First-principles data

We ran r2SCAN on Ti4GeC3 (P6_3/mmc) and found that its volume is 11.7 Å³/atom.

When LiHCl2 (P-42_1m) is calculated with r²SCAN+rVV10, the magnetic moment is 0.00 μB/atom.

We ran PBE on BeMgF4 (Cmcm) and found that its volume is 11.2 Å³/atom.

When Li2WO4 (lithium tungstate) (C2) is calculated with r2SCAN, the volume is 13.6 Å³/atom. In the lab, Li2WO4 (C2/c) shows a volume of 10.36 Å³/atom (diffraction).

When Rh4La2As3P (P-4m2) is calculated with r2SCAN, the volume is 18.2 Å³/atom.

We ran PBE on NiSiSe (P2_13) and found that its volume is 15.6 Å³/atom.

When Au3K2RbSb2 (R-3m) is calculated with r²SCAN+rVV10, the volume is 30.1 Å³/atom.

When Cu3Fe6Ba2As7 (Imm2) is calculated with the learned potential PET-OMATPES, at its own relaxed structure and not DFT's, the volume in a learned potential, at its own relaxed structure is 19.12 Å³ per atom, the formation energy in a learned potential, at its own relaxed structures is -0.301 eV per atom and the energy above rivals in a learned potential, at its own relaxed structures is 78 meV per atom.

When MgZrAu2 (Fm-3m) is calculated with r2SCAN, the magnetic moment is 0.00 μB/atom.

When Cd4BaRaAs4 (P4/mmm) is calculated with HSEsol, the computed least direct gap is 0.40 eV, the computed band gap with spin-orbit coupling is 0.36 eV, the density is 7.10 g/cm³ and the energy above competing phases is 43 meV/atom.

When EuSiO3 (P212121) is calculated with PBE, the formation energy is -2.89 eV/atom.

When MoIrSi (Pnma) is calculated with r2SCAN, the largest atomic moment is 0.61 μB, the magnetisation is 0.00 T, the size of the spin polarisation at Fermi level is 0.0 % and the lead of parallel spins over the best other order is -10 meV per magnetic atom.

When ScHf2 (Fd-3m) is calculated with PBE, the formation energy is 0.34 eV/atom.

We ran r2SCAN on Ti5Nb7Cu2 (P4mm) (remark: the magnetic order is undecided) and found that its largest atomic moment is 0.43 μB, its magnetisation is 0.11 T, its size of the spin polarisation at Fermi level is 6 % and its lead of parallel spins over the best other order is 0.0 meV per magnetic atom.

When BiNa3F6 (P-6m2) is calculated with a learned potential, on a structure that the potential relaxed and DFT didn't, the volume by a learned potential, on a structure that it relaxed and DFT didn't is 13.91 Å³ per atom, the formation energy by a learned potential, on a structure that it relaxed and DFT didn't is -2.663 eV per atom and the energy above rivals by a learned potential, on a structure that it relaxed and DFT didn't is 88 meV per atom.

We ran r²SCAN+rVV10 on KIBr2 (Pnma) and found that its density is 3.98 g/cm³, its energy above competing phases is -28 meV/atom and its cohesive energy is 2.39 eV/atom.